DFT results

Crystal; Space group; System; Theory; Remark; Result; expt.
As3 Ba2 Pd3; Immm, no. 71; -; r2SCAN; -; mean density of states in a window of roughly ±0.4 eV centred on E_F 0.350 states/eV per atom; -
C4H6N2Te2Ge; Pmmn; at 1 GPa; rVV10; -; calculated lowest direct band-gap energy E_dir 2.088 eV; -
As1 Li1 Mn1; P4/nmm, no. 129; -; PET-OMat-S (machine-learned potential); not the ground state; ΔE_f -0.31 eV per atom; -
Cl4 F1 K2 V1; P4/mmm, no. 123; -; r2SCAN; -; "mean density of states in a window of roughly ±0.2 eV centred on E_F 0.341 states/eV per atom; spin polarization ratio near the Fermi energy 100 %; max. atomic spin moment m_s 1.874 Bohr magnetons"; -
Fe1 Ni1 P1; P-62m, no. 189; -; WC; -; "mean density of states in a window of roughly ±0.2 eV centred on E_F 0.621 states/eV per atom; spin polarization ratio near the Fermi energy -70.79 %; max. atomic spin moment m_s 1.306 Bohr magnetons"; -
Mo1 S8 Ti2 V1; Pmm2, no. 25; -; HSE06; doubtful: the run may have ended in a false, metastable or unconverged electronic or spin state; mean density of states in a window of roughly ±0.4 eV centred on E_F 0.152 states/eV per atom; -
Pt1 Y2; Pnma, no. 62; (100) plane strained biaxially by -2%; r2SCAN; -; "unit cell dimension a 7.314 Å; b lattice parameter 4.695 Å; unit cell dimension c 8.644 Å; ρ 8.344 g cm⁻³; mean NN distance 2.850 Å; shortest Y nearest-neighbour distance 2.823 Å"; -
Hf1 S10 Ti4; P-3m1, no. 164; (0001) plane strained biaxially by -3%; r2SCAN+D3(BJ); -; "mean density of states in a window of roughly ±0.4 eV centred on E_F 0.149 states/eV per atom; total energy per atom referenced to zero strain 22.70 meV/atom; mean in-plane stress σ_∥ (positive = tensile) -6.026 GPa"; -
Co3 Ni1 Si4 Zr4; I-42m, no. 121; (001) plane strained biaxially by +0.5%; PBEsol; doubtful: the smearing may have much effect on the result; "spin polarization ratio near the Fermi energy -15.66 %; max. atomic spin moment m_s 0.470 Bohr magnetons"; -
Bi2 O6 W1; Aea2, no. 41; -; HSE06; -; calculated lowest direct band-gap energy E_dir 3.077 eV; -
N2 Ti1 W1; P3m1, no. 156; +1.6% uniaxial deformation along [1-100]; MACE-MPA-0 (machine-learned potential); doubtful: it relaxed to a cell whose proportions differ from the given one's by over 8%; V/N 11.7 Å³ per atom; -
AlB2-type MnB2; P6/mmm; -; WC; not the ground state; "mean density of states in a window of roughly ±0.2 eV centred on E_F 0.405 states/eV per atom; mean Fermi speed 3.981 10⁵ m/s; spin polarization ratio near the Fermi energy 6.46 %; max. atomic spin moment m_s 1.997 Bohr magnetons"; ordered moment = 2.6 μB (for Mn, 77 K)
WO3; P-421m; -2.4% uniaxial strain along [001], other dimensions held; SOGGA11; doubtful; electron band mass 0.30 m_0; unstrained WO3 (P21/c): electron mass = 0.9 m_e (298 K, approximate value)
Se1 V1; P63/mmc, no. 194; +2.4% strain along [1-100], no Poisson relaxation; LDA; not the ground state; magnetic moment per atom 1.33 μB/atom; -
Cd1 Ir2 Sc4; R-3m, no. 166; -; PBEsol; -; "mean density of states in a window of roughly ±0.2 eV centred on E_F 0.697 states/eV per atom; arithmetic mean of the Voigt and Reuss shear moduli 33.11 GPa; Hill Young's modulus E_H 90.81 GPa; elastic constant C11 155.2 GPa; elastic constant C12 105.5 GPa; elastic constant C13 92.54 GPa"; -
delafossite CuAlO2; R-3m, no. 166; -; r2SCAN; doubtful; hole eff. mass (directional harmonic avg.) 2.474 m_0; hole mass = 0.9 m_e (delafossite 3R, single crystal, in the basal plane, 300 K, ARPES)
B2 RhGa; Pm-3m; -; PBEsol; -; V/N 13.6 Å³ per atom; volume = 13.55 Å³/atom (diffraction)
Bi1 Cl6 Mg1 Rb1; P312, no. 149; under 3 GPa pressure; N12; -; "energy at which optical absorption first reaches 10 per micrometre 4.257 eV; power reflection coefficient at 589 nm 11.02 %; 589 nm refractive index 1.994; k at 589 nm 0.000; 193 nm refractive index 1.238; k at 193 nm 0.801"; -
C6H14N2O10; P-1, no. 2; -; rVV10; doubtful; hole eff. mass (directional harmonic avg.) 3.316 m_0; -
NiAs-type MgSe; -; -; PET-OMat-S (machine-learned potential); -; B_0 60 GPa; MgSe (Fm-3m): bulk modulus = 62.8 GPa (powder, energy-dispersive X-ray diffraction under pressure)
Ag1 Al1 Ba2; R3m, no. 160; -; HSE06; -; "mean density of states in a window of roughly ±0.2 eV centred on E_F 0.556 states/eV per atom; mean Fermi speed 3.475 10⁵ m/s"; -
Sc4Se4TeS; C2/m; -; rev-vdW-DF2; -; hole eff. mass (directional harmonic avg.) 0.311 m_0; -
NiPt3Si8; Pm-3m; -1.2% biaxial strain in the (110) plane; r2SCAN; -; "mean density of states in a window of roughly ±0.4 eV centred on E_F 0.262 states/eV per atom; mean in-plane stress σ_∥ (positive = tensile) -1.611 GPa"; -
Cd1 F3 Na1; R3c, no. 161; -1% uniaxial deformation along [11-20]; HSE06; -; "unit cell dimension a 5.768 Å; unit cell dimension c 15.29 Å; ρ 4.380 g cm⁻³; mean NN distance 2.225 Å; shortest Na nearest-neighbour distance 2.265 Å; largest Na–ligand distance in the first coordination shell 2.400 Å"; -
As2 Ba1 Li4; R-3m, no. 166; -; HSE06; -; calculated E_g 1.25 eV; -
C1 Cr2 N3 Ti2; Cmm2, no. 35; -; PBEsol; -; magnetic moment per atom 0.00 μB/atom; -
As1 Cs2 P1 Pb2; R3m, no. 160; -; HSE06; -; "unit cell dimension a 4.310 Å; unit cell dimension c 41.36 Å; ρ 5.885 g cm⁻³; mean NN distance 3.020 Å"; -
Ca1 In1 Si1; P63/mmc, no. 194; under 2 GPa pressure; r2SCAN; -; mean density of states in a window of roughly ±0.2 eV centred on E_F 0.379 states/eV per atom; -
Al1 La3 Mg2 O8; Amm2, no. 38; -; r2SCAN; -; ΔE_f -3.12 eV per atom; -
Se8 Sn1 Ta2 Zr1; P2/m, no. 10; +2% uniaxial deformation along [010]; SCAN+rVV10; doubtful: the cells may differ in a second way, such as a distortion that only some of them made, so their differences needn't come from the stated change; V/N 25.2 Å³ per atom; -
Mg3Sc2O6; R3m; -; r2SCAN; -; electron band mass 0.78 m_0; -
Al4 As1 Ga2 Sb5; Pmm2, no. 25; -; HSE06; -; calculated lowest direct band-gap energy E_dir 1.330 eV; -